First-principles data

rev-vdW-DF2 run on trigonal NbS3TeW (P3m1), +0.8% biaxial strain in the (0001) plane finished: computed bandgap energy = 0.00 eV
B3LYP run on rutile O2Sn finished: computed bandgap energy = 2.88 eV; vs lab value: band gap = 3.6 eV (n-type)
HSE03 run on orthorhombic ordered GeZr0.5Ti0.5O3 (Pmm2) finished: computed bandgap energy = 2.26 eV
DFT (PBE) run on tetragonal AuCuP (P4/nmm) finished: computed bandgap energy = 0.00 eV
GW (G0W0 from PBE) run on cubic perovskite HfO3Sr finished: computed bandgap energy = 5.44 eV; vs lab value: band gap = 6.1 eV (cubic perovskite)
HSE06 hybrid DFT run on cubic perovskite AgNbO3, on the lattice of NaNbO3 finished: computed bandgap energy = 2.64 eV; vs lab value: unstrained AgNbO3 (phase not stated): band gap = 2.7 eV
DFT (PBE) run on orthorhombic MgO8SiV2 (Amm2) finished: computed bandgap energy = 0.83 eV
DFT-LDA run on 2H-S2Sn (P-3m1), -1% uniaxial strain along [11-20] finished: computed bandgap energy = 1.03 eV; vs lab value: S2Sn (P-3m1): band gap = 2.1 eV (n-type)
GFN1-xTB (tight binding) run on monoclinic Ge5Si7 (Cm), -1% biaxial strain in the (001) plane finished: computed bandgap energy = 0.19 eV
HSE06@PBE run on hexagonal C2SiZr (P6_3mc) finished: computed bandgap energy = 1.37 eV
PW91 run on tetragonal ordered Hf0.5Zr0.5C (P4/mmm) finished: computed bandgap energy = 0.00 eV
DFT (PBE) run on BiScO3 (P3m1) finished: computed bandgap energy = 1.30 eV
HSE06 hybrid DFT run on orthorhombic Cl4CuGa (Cmmm) finished: computed bandgap energy = 1.43 eV
r²SCAN+rVV10 run on trigonal PtTe2 (P-3m1), +2% biaxial strain in the (10-10) plane, other dimensions held finished: computed bandgap energy = 0.00 eV; vs lab value: PtTe2 (1T monolayer, P-3m1): band gap = 0.51 eV (monolayer, film, scanning tunneling spectroscopy)
rev-vdW-DF2 run on orthorhombic HgI2NSb (Amm2) finished: computed bandgap energy = 1.20 eV
DFT-LDA run on orthorhombic ordered Zr0.375Ti0.625Si (Pmm2), at 4 GPa finished: computed bandgap energy = 0.00 eV
DFT-LDA run on orthorhombic ordered SrZr0.5Ti0.5O3 (Amm2) finished: computed bandgap energy = 2.71 eV
r2SCAN meta-GGA run on Ni3Sn2Sb2 (C2/m), +3% uniaxial strain along [001] finished: computed bandgap energy = 0.00 eV
HSE06@PBE run on tetragonal O2PbSn (P4mm), +1.5% uniaxial strain along [110] finished: computed bandgap energy = 1.31 eV
GLLB-SC run on Mg3Zn5O8 (P3m1), +3% shear strain between [11-20] and [0001] finished: computed bandgap energy = 3.22 eV
HSE06 hybrid DFT run on alpha-NaO3V, -0.5% biaxial strain in the (100) plane finished: computed bandgap energy = 4.81 eV; vs lab value: unstrained NaO3V (C2/c): band gap = 3.1 eV (powder, 295 K, diffuse reflectance)
DFT (PBEsol) run on orthorhombic BaO3Sn (Imma), started as Pnma finished: computed bandgap energy = 0.87 eV; vs lab value: BaO3Sn (cubic perovskite, Pm-3m): band gap = 2.97 eV (single crystal, 300 K, STEM-EELS)
rSCAN run on trigonal ordered Mg0.5Zn0.5O (P3m1), at 10 GPa finished: computed bandgap energy = 2.13 eV; vs lab value: Mg0.5Zn0.5O (alloy): band gap = 4.5 eV (film, metastable solid solution)
TPSS run on cubic BaTiO3 (Pm-3m) finished: computed bandgap energy = 1.94 eV; vs lab value: band gap = 3.41 eV (thermal gap from high-temperature equilibrium conductivity (above 600 C), conductivity minimum vs PO2)